In the lab, unstrained SrC2 (I4/mmm) shows a volume of 19.09 Å³/atom (diffraction). PBEsol+D3(BJ) gives tetragonal SrC2 (I4/mmm) (-1.5% biaxial strain in the (001) plane) a volume per atom of 17.7 Å³ per atom. rSCAN gives TaMgSb (P4/nmm) a volume per atom of 21.2 Å³ per atom. PBEsol predicts that Ag3Pt (Pm-3m) (pressure: 2 GPa) has a volume per atom of 15.9 Å³ per atom. PBEsol predicts that Al2GaP3 (I-4m2) ((001) in-plane biaxial strain of -1%) has a volume per atom of 20.1 Å³ per atom. SCAN predicts that Al5As3Sb2 (Imm2) (+3% biaxial strain in the (001) plane) has a volume per atom of 26.0 Å³ per atom. vdW-DF2 gives InZnBa2 (P4/mmm) a volume per atom of 39.6 Å³ per atom. PBEsol gives Al3Ni5 (Cmmm) a volume per atom of 11.3 Å³ per atom. In the lab, Nb2SrBa3O9 (P63/mmc) shows a volume of 16.33 Å³/atom (diffraction). LDA predicts that Nb2SrBa3O9 (P-3m1) has a volume per atom of 15.0 Å³ per atom.